First-principles data

According to hybrid DFT (HSE06), Ba2BiInO6 in R-3 has a theoretical electronic band gap of 1.47 eV.
According to r2SCAN+rVV10, CrTeBr in Pmmn has a theoretical electronic band gap of 0.00 eV.
According to DD-RSH-CAM, Na9(N3)Cl8 in No. 12 has a theoretical electronic band gap of 7.73 eV.
According to rev-vdW-DF2, calcium cadmium bromide (Ca2CdBr6) in No. 148 has a theoretical electronic band gap of 3.23 eV.
At the DFT (r2SCAN) level, iridium zinc boride (Ir3ZnB2) in No. 191 shows a theoretical electronic band gap of 0.00 eV.
At the hybrid DFT (HSE06) level, La4O4ICl3 in P4mm shows a theoretical electronic band gap of 4.82 eV.
According to DFT (PBE), CsIr2PS in I4mm has a theoretical electronic band gap of 0.00 eV.
At the HSE06+D3 level, Tl2Cu2GeS4 in No. 5 shows a theoretical electronic band gap of 1.56 eV.
According to DFT (r2SCAN), intermetallic Lu3CoGa5 in No. 189 has a theoretical electronic band gap of 0.00 eV.
At the hybrid DFT (HSE06) level, SrSbF5 in Pbcm shows a theoretical electronic band gap of 6.17 eV.
At the r2SCAN+rVV10 level, MgGeTe2 in P-3m1 shows a theoretical electronic band gap of 0.88 eV.
According to DFT (r2SCAN), KHgF3 in Pmma has a theoretical electronic band gap of 2.24 eV.
According to DFT (r2SCAN), magnesium copper antimonide (Mg5Cu3Sb5) in No. 44 has a theoretical electronic band gap of 0.00 eV.
According to DFT (PBE), zirconium molybdenum phosphide (ZrMoP) in No. 189 has a theoretical electronic band gap of 0.00 eV.
According to hybrid DFT (HSE06), lead titanium oxide (PbTi2O6) in No. 162 has a theoretical electronic band gap of 2.48 eV.
According to r2SCAN+rVV10, BaDyCuTe3 in Cmcm (remark: 4f levels left out) has a theoretical electronic band gap of 0.71 eV.
According to GW (G₀W₀@r2SCAN), Tl2SrXeS2 in R-3m (start: r²SCAN) has a theoretical electronic band gap of 3.52 eV.
At the DD-r2SCANH with spin-orbit coupling level, ZnSO4 (zinc(II) sulfate) in No. 63 shows a theoretical electronic band gap of 8.13 eV.
At the r2SCAN+rVV10 level, intermetallic LiRaPt2Al2 in No. 65 shows a theoretical electronic band gap of 0.00 eV.
At the DFT (r2SCAN) level, Ca2Ni2Al in C2/c shows a theoretical electronic band gap of 0.00 eV.
At the hybrid DFT (HSE06) level, ThZr2Ir3Sb3 in Imm2 shows a theoretical electronic band gap of 1.91 eV.
According to DFT (r2SCAN), Sr2ZnGe2O7 melilite has a theoretical electronic band gap of 3.77 eV. When Sr2ZnGe2O7 (P-421m) is measured, the band gap is 4.31 eV (powder, 295 K, diffuse reflectance).
According to DFT (r2SCAN), SmSF in No. 129 (remark: 4f levels left out) has a theoretical electronic band gap of 1.65 eV. When it is measured, the band gap is 2.53 eV (optical absorption edge).
According to DFT (r2SCAN), intermetallic PdIn in No. 221 has a theoretical electronic band gap of 0.00 eV. When it is measured, the band gap is 0 eV (B2, a metal, no gap).
According to DFT (r2SCAN), AcGaO3 in R-3c has a theoretical electronic band gap of 3.85 eV.
At the r2SCAN+rVV10 level, K2BeO2 in P21/c shows a theoretical electronic band gap of 3.77 eV.
At the hybrid DFT (HSE06) level, Ba2AlTaO6 (barium aluminum tantalate) in No. 225 shows a theoretical electronic band gap of 5.17 eV.
According to hybrid DFT (HSE06), TiSiSe in No. 62 has a theoretical electronic band gap of 0.00 eV.
At the hybrid DFT (HSE06) level, tetragonal lead tungsten oxide shows a theoretical electronic band gap of 4.42 eV. When PbWO4 (I41/a) is measured, the optical gap is 4.3 eV (exciton peak from polarized reflectivity).
At the DD-RSH-CAM with spin-orbit coupling level, cesium thallium chloride (Cs3TlCl4) in No. 229 shows a theoretical electronic band gap of 5.62 eV.
According to hybrid DFT (HSE06), TlAl2PS2 in P-4m2 has a theoretical electronic band gap of 2.27 eV.
At the hybrid DFT (HSE06) level, SrZnO2 in Pnma shows a theoretical electronic band gap of 3.84 eV. When SrZnO2 (Pnma) is measured, the band gap is 3.95 eV (nanostructure, optical absorption edge).